{"formula": "potassium palladium bromide (K2PdBr4)", "sg": "I4/mmm, No. 139", "xc": "PBEsol+DMFT", "calculated energy band gap [eV]": 1.36, "lab value": "K2PdBr4 (P4/mmm): optical gap = 1.82 eV (single crystal, 8 K, optical absorption)"}
{"formula": "tantalum tungsten niobium sulfide (TaWNb2S8)", "sg": "P3m1, No. 156", "xc": "r²SCAN+rVV10", "calculated energy band gap [eV]": 0.00}
{"formula": "La-Ti compound LaTi3", "sg": "Cmmm, No. 65", "case": "constrained to the LaSc3 lattice", "xc": "DFT-PBEsol", "calculated energy band gap [eV]": 0.00}
{"formula": "ordered In0.5Al0.5P0.5Sb0.5", "sg": "R3m, No. 160", "case": "+1.2% uniaxial deformation along [1-100]", "xc": "r²SCAN+D4", "calculated energy band gap [eV]": 0.00}
{"formula": "ordered Mg0.75Cd0.25S", "sg": "Cmmm, No. 65", "xc": "PBEsol+D3", "calculated energy band gap [eV]": 1.58}
{"formula": "Co3Si", "sg": "Pm-3m", "xc": "HISS", "calculated energy band gap [eV]": 0.00, "lab value": "Co3Si (phase not stated): band gap = 0 eV (metallic, no gap)"}
{"formula": "ordered W0.25Mo0.75Se2", "sg": "P-6m2, No. 187", "case": "uniaxial strain ∥ [11-20]: +1.5%, transverse dimensions constant", "xc": "HSE06+D3(BJ)", "calculated energy band gap [eV]": 1.11}
{"formula": "α-ThSi2-type LaSi2", "xc": "DFT-HSE06", "calculated energy band gap [eV]": 0.00, "lab value": "band gap = 0 eV (a metal, no gap)"}
{"formula": "SnTiPtSe6", "sg": "R3", "xc": "HSE06+D3(BJ)", "calculated energy band gap [eV]": 0.81}
{"formula": "barium antimonide (Ba2Sb)", "sg": "I4/mmm, No. 139", "case": "-1.5% uniaxial deformation along [110]", "xc": "HSE03", "calculated energy band gap [eV]": 0.00}
{"formula": "ordered LiTe0.25S0.75", "sg": "P1, No. 1", "xc": "evGW0@r²SCAN", "calculated energy band gap [eV]": 3.20}
{"formula": "Ti2WC2Si", "sg": "P-6m2, No. 187", "xc": "r²SCAN+D3(BJ)-ATM", "calculated energy band gap [eV]": 0.00}
{"formula": "lutetium titanium germanide (LuTiGe)", "sg": "P4/nmm, No. 129", "xc": "DFT-PBEsol", "calculated energy band gap [eV]": 0.00}
{"formula": "InVO4-V", "xc": "DFT-HSE06", "calculated energy band gap [eV]": 3.03}
{"formula": "LaMg6In2", "sg": "P4/mmm", "case": "on the lattice of SrMg6In2", "xc": "DFT-HSE06", "calculated energy band gap [eV]": 0.00}
{"formula": "Mo2Nb2CN3", "sg": "Pmm2, No. 25", "case": "constrained to the Ta2Nb2CN3 lattice", "xc": "DFT-PBEsol", "calculated energy band gap [eV]": 0.00}
{"formula": "bct Si", "sg": "I4/mmm, No. 139", "xc": "DFT-HSE06", "calculated energy band gap [eV]": 0.79, "lab value": "Si (phase not stated): band gap = 1.12 eV (298 K, indirect, bulk)"}
{"formula": "2H-SiC", "sg": "P6_3mc, No. 186", "case": "+2.4% (11-20) biaxial strain", "xc": "GFN1-xTB (tight binding)", "calculated energy band gap [eV]": 2.55, "lab value": "unstrained SiC (2H, P63mc): band gap = 3.2 eV"}
{"formula": "Ba4AsTe2I", "sg": "I4/mmm, No. 139", "xc": "DFT (LDA)", "calculated energy band gap [eV]": 0.86}
{"formula": "Be2PN3", "sg": "Cmc2_1, No. 36", "case": "P = 10 GPa", "xc": "DD-RSH-CAM", "calculated energy band gap [eV]": 7.46}
{"formula": "Hg6Se5S", "sg": "C2, No. 5", "xc": "HSE06+D3(BJ)", "calculated energy band gap [eV]": 1.62}
{"formula": "NaBaSrO6I", "sg": "R3, No. 146", "xc": "DFT-r2SCAN", "calculated energy band gap [eV]": 3.00}
{"formula": "ordered Mg0.25Cd0.75Te", "sg": "P3m1, No. 156", "case": "constrained to the MgZn3Te4 lattice", "xc": "evGW0@r²SCAN", "calculated energy band gap [eV]": 2.70}
{"formula": "AgLi2LaP2", "sg": "P-3m1", "case": "-1.5% uniaxial strain along [0001]", "xc": "r²SCAN+SOC", "calculated energy band gap [eV]": 0.70}